Simulation summary

NaLaZr₂O₆ (space group Pmma, No. 51), Pmma order with 67% unlike pairs; SevenNet-0+D3(BJ) (machine-learned potential); E_f: -3.23 eV per atom
rock-salt ZnTe (space group Fm-3m); PBEsol; atomic volume: 22.7 Å3/atom [experiment: ZnTe (F-43m): volume 28.22 Å³/atom (diffraction)]
ZrNb₃Mo₂N₆ (space group P3m1, No. 156), +2.4% biaxial strain in the (0001) plane, other dimensions held; PBE; mean nearest-neighbor separation: 2.246 angstrom; shortest Nb–neighbor distance in the first coordination shell: 2.235 angstrom; largest Nb–ligand distance in the first coordination shell: 2.285 angstrom
rock-salt InN (space group Fm-3m), on the lattice of HfN; PBEsol (remark: without LO-TO splitting); highest phonon wavenumber at q = 0 (without LO–TO splitting): 381 cm^-1 [experiment: InN (F-43m): highest zone-centre phonon 457 cm⁻¹ (film, Raman scattering)]
PdCo₂Ni (space group Pmm2, No. 25); PET-OMat-S (machine-learned potential) (remark: without LO-TO splitting); highest phonon wavenumber at q = 0 (without LO–TO splitting): 273 cm^-1
Sr2PbTi3O9 (space group P4/mmm), -1% biaxial strain in the (001) plane; r2SCAN; atomic volume: 11.9 Å3/atom
Ba2SrTi3O9 (space group Cm); SevenNet-l3i5 (machine-learned potential); atomic volume: 13.2 Å3/atom
ordered Ta₀.₅Nb₀.₅W (space group P2/m, No. 10), +1% biaxial strain in the (001) plane; PBEsol; lattice constant a: 2.814 angstrom; cell length b: 4.568 angstrom; unit-cell parameter c: 5.258 angstrom; mass per unit volume: 16.02 g/cm3; mean nearest-neighbor separation: 2.748 angstrom; shortest W–neighbor distance in the first coordination shell: 2.745 angstrom
ordered Hf₀.₂₅Ti₀.₇₅O₂ (space group C2/m, No. 12), +1.6% uniaxial strain along [001], other dimensions held; PET-OMat-S (machine-learned potential); E_strained − E_unstrained: 2.323 meV/atom; applied uniaxial stress (σ > 0 for tension): 4.143 GPa
LuPt2Ni2In4 (space group P63/mmc); PBE; lattice constant a: 4.513 angstrom; unit-cell parameter c: 19.55 angstrom
CrSiTe₃, atomically thin sheet; HSE06; computed band-gap energy: 1.09 eV
ZrWTi₂Si₄ (space group Pmm2, No. 25); r2SCAN+rVV10; computed band-gap energy: 0.00 eV
ReSTe (space group P6₃mc, No. 186); PBE+D3(BJ); DOS within ~0.2 eV of EF: 0.775 states/eV per atom; G_VRH: 33.78 GPa; aggregate Young's modulus Y (VRH): 84.92 GPa; elastic stiffness c11: 143.3 GPa; elastic stiffness c12: 27.57 GPa; elastic stiffness c13: 34.81 GPa
La₃YO₆ (space group P3m1, No. 156); MACE-MPA-0 (machine-learned potential); E_f: -3.59 eV per atom
Hf3ReS8 (space group P-6m2); PBE+D3(BJ); atomic volume: 20.4 Å3/atom
W₃AlC₂ (space group P6₃/mmc, No. 194); r2SCAN+rVV10; DOS within ~0.4 eV of EF: 0.641 states/eV per atom
Ba₂InNbO₆ (space group P4/mmm, No. 123), +1% biaxial strain in the (001) plane, other dimensions held; vdW-DF2; electron effective mass: 0.47 m0
SrAl₂Si₂ (space group P3̄m1, No. 164), at 6 GPa; PBE; atomic volume: 21.0 Å3/atom
TiMoN (space group Imma, No. 74); PBEsol; lattice constant a: 4.143 angstrom; cell length b: 4.254 angstrom; unit-cell parameter c: 8.028 angstrom; mass per unit volume: 7.409 g/cm3; mean nearest-neighbor separation: 2.024 angstrom; shortest N–neighbor distance in the first coordination shell: 1.990 angstrom
Zr₃Ta₂ (space group P3m1, No. 156); PET-OMAD-S (machine-learned potential); atomic volume: 20.3 Å3/atom
RuNiAl₃ (space group I4mm, No. 107); PET-OMat-S (machine-learned potential) (remark: without LO-TO splitting); highest phonon wavenumber at q = 0 (without LO–TO splitting): 418 cm^-1
LiV₃Se₆ (space group P3̄m1, No. 164); PBE+D3(BJ); magnetization M: 0.07 μ_B/atom
MnWCoNi (space group Fmmm, No. 69); r2SCAN; atomic volume: 11.6 Å3/atom
YScTi₂O₇ (space group C2, No. 5), -2% uniaxial strain along [100]; PBEsol; E_strained − E_unstrained: 2.482 meV/atom; applied uniaxial stress (σ > 0 for tension): -2.845 GPa